Calculated properties

At the HSE06 level, Ru₂IrSi₃ (P4/mmm, No. 123) shows a lowest Γ-point phonon frequency excluding acoustic modes (imaginary reported as negative) of 88.04 cm^-1.
At the SCAN+rVV10 level, In₂Ga₃As₄Sb (I4̄m2, No. 119) shows a formation energy of -0.25 eV/atom.
According to r²SCAN, HfSi2GeO8 (Cmm2) has a mean electronic dielectric constant ε_∞ of 3.874 and a mean long-wavelength refractive index of 1.968.
At the r²SCAN level, V₂GaC MAX phase (-1.5% isotropic strain within the (0001) plane) (remark: without LO-TO splitting) shows an ω_max(Γ) of 716 cm^-1.
According to MS-PBEl, Rh₅Ir (P4/mmm, No. 123) has a density of states within about 0.2 eV of the Fermi energy of 1.133 states/eV per atom.
At the HISS level, B19 MoRh (Pmma) shows a density of states within about 0.2 eV of the Fermi energy of 0.595 states/eV per atom and an average electron speed at the Fermi level of 6.538 10⁵ m/s.
According to TASK, Al₂Si₂O₇ (C2/m, No. 12) has a calculated E_gap of 8.02 eV.
At the r²SCAN level, Mg2PAs3 (Cmc21) (remark: doubtful) shows a static dielectric constant ε_0 of 12.2.
According to PBEsol, Fr₃Cs₃H₂F₄ (C2/m, No. 12) has a formation energy of -1.79 eV/atom.
According to OFR2, LiNi₂Sb (Fm3̄m, No. 225) has a calculated E_gap of 0.00 eV.
At the vdW-DF-cx level, Sn₂PtS₄Se₂ (C2/m, No. 12) shows a calculated E_g (direct) of 1.100 eV.
At the r²SCAN level, ZrMo2O8 (Pmn21) (+1% uniaxial strain along [010]) shows an a of 5.889 angstrom, a unit cell dimension b of 7.414 angstrom, a c of 9.176 angstrom, a ρ_calc of 3.408 g cm⁻³, a mean nearest-neighbor separation of 1.782 angstrom and a minimum first-shell distance around Zr of 2.050 angstrom. As measured, ZrMo2O8 (Pmn21) has a = 5.88, b = 7.316, c = 9.139 Å (diffraction, on the paper's own axes). As measured, unstrained ZrMo2O8 (monoclinic, C2/c) has a density of 4.771 g/cm³ (powder, X-ray density, X-ray diffraction).
According to rVV10, InGa5Te3Se3 (Cm) (+2% uniaxial strain along [010]) has a volume of 29.5 Å³/atom.
According to r²SCAN, Cd2PtAg (P4/mmm) (on the lattice of Mg2PtAg) has an out-of-plane (c-axis) ρλ product of 9.471 10⁻¹⁶ Ω m².
At the LDA level, silicon tetrafluoride (I4̄3m, No. 217) (remark: without LO-TO splitting) shows an ω_max(Γ) of 934 cm^-1.
At the HSE06 level, SrYAg₂ (P4/mmm, No. 123) (using the SrCaAg₂ cell parameters) shows a calculated E_gap of 0.00 eV.
According to PBEsol, Na₂GaF₅ (P4/mmm, No. 123) has a volume of 14.6 Å³/atom.
According to PBEsol, YCs₂BiSeS₃ (Pm, No. 6) has a static dielectric constant ε_0 of 21.0.
According to r²SCAN, Cd₂GeSiP₄ (I4̄, No. 82) has a volume of 21.8 Å³/atom.
According to HSE06, Ba₂Mn₃As₂O₂ (I4̄m2, No. 119) has a magnetic moment of 0.56 μB per atom.
According to HISS+SOC, Ca₂HfZrO₆ (C2/m, No. 12) has a bulk elastic modulus of 154 GPa.
At the HSE06 level, La₂PtCu (Amm2, No. 38) (under biaxial strain of -3.6% in the (100) plane, other dimensions fixed) shows a calculated E_gap of 0.00 eV.
At the MACE-MPA-0 (machine-learned potential) level, Y₃SiC (Pm3̄m, No. 221) (using the Sc₃SiC cell parameters) shows a lowest Γ-point phonon frequency excluding acoustic modes (imaginary reported as negative) of 109.5 cm^-1.
At the HSEsol level, WNb (P2₁/m, No. 11) (using the TaNb cell parameters) shows a calculated E_gap of 0.00 eV.
At the r²SCAN level, Ca2LaTaO6 (R-3) shows a CBM effective mass of 0.78 m0.
According to AFQMC, NaBrF4 (I-4) has an atomisation energy per atom of 2.490 eV/atom.
At the PET-OMAD-S (machine-learned potential) level, RuCoAl₂ (Fm3̄m, No. 225) shows a volume of 12.2 Å³/atom.
According to HSE06, hexagonal gadolinium oxide (P3̄m1, No. 164) has a calculated E_gap of 5.35 eV. Measurements on Gd2O3 (Ia-3) find a band gap of 5.4 eV (at an unstated temperature).
At the PBEsol level, LiScSe₂ (R3̄m, No. 166) shows a bulk elastic modulus of 50 GPa.
At the r²SCAN level, GaAl₂NP₂ (Cm, No. 8) shows a formation energy of -0.74 eV/atom.
According to PBEsol, CsAg₃Br₄ (Pm3̄m, No. 221) has a volume of 28.8 Å³/atom.
According to mBEEF, Ca2Rh (Fm-3m) has a formation energy of -0.20 eV/atom.